Relaxed structures from a DFT study of interstitial F in SnO2 (P42/mnm)

They can include metastable forms and reference structures, such as a clean host or a free molecule. Learned potentials proposed many of the starting structures, and made any amorphous part.

A periodic cell (FO48Sn24, charge -1), relaxed in r2SCAN with forces of up to 0.21 eV/Å left:
73
Lattice="9.5187 0 0 0 9.5187 0 0 0 9.6027" pbc="T T T"
Sn 0.122 0.025 0.013
F 2.367 0.03 0.049
O 6.204 1.417 0.008
O 1.09 1.903 0.005
O 3.325 3.284 0.007
O 8.039 3.313 0.009
Sn 9.514 4.74 0.009
Sn 4.77 4.766 0.01
O 1.438 6.223 0.007
O 6.235 6.206 0.009
O 3.639 7.651 0.005
O 8.078 8.101 0.008
Sn 4.646 9.498 0.013
O 8.602 0.895 1.617
Sn 7.136 2.34 1.598
Sn 2.353 2.403 1.598
O 5.695 3.812 1.609
O 0.964 3.932 1.648
O 3.802 5.59 1.642
O 8.585 5.701 1.607
Sn 2.402 7.106 1.6
Sn 7.146 7.175 1.596
O 5.678 8.62 1.616
O 3.925 1.044 1.659
O 0.837 8.471 1.658
Sn 4.776 0.025 3.215
O 1.454 1.425 3.188
O 6.26 1.444 3.24
O 3.28 3.297 3.233
O 8.074 3.312 3.191
Sn 4.764 4.721 3.211
Sn 9.513 4.795 3.212
O 1.481 6.217 3.236
O 6.205 6.203 3.191
O 3.307 8.088 3.187
O 8.02 8.07 3.24
Sn 9.503 9.488 3.215
O 3.829 0.929 4.811
O 8.628 0.935 4.812
Sn 2.348 2.365 4.809
Sn 7.188 2.396 4.811
O 0.888 3.822 4.81
O 5.702 3.819 4.809
O 3.871 5.693 4.81
O 8.576 5.697 4.809
Sn 7.089 7.119 4.811
Sn 2.414 7.152 4.81
O 0.932 8.586 4.811
O 5.651 8.58 4.812
Sn 4.773 0.025 6.41
O 1.45 1.43 6.429
O 6.254 1.447 6.384
O 3.283 3.296 6.386
O 8.074 3.312 6.43
Sn 4.766 4.72 6.408
Sn 9.511 4.797 6.407
O 1.477 6.221 6.384
O 6.206 6.203 6.431
O 3.311 8.083 6.43
O 8.025 8.067 6.384
Sn 9.506 9.488 6.409
O 8.601 0.892 8.005
O 3.902 1.024 7.969
Sn 7.137 2.34 8.023
Sn 2.35 2.409 8.018
O 5.695 3.811 8.012
O 0.965 3.938 7.97
O 3.804 5.588 7.977
O 8.584 5.702 8.014
Sn 2.405 7.103 8.017
Sn 7.144 7.176 8.024
O 0.859 8.49 7.97
O 5.679 8.623 8.007
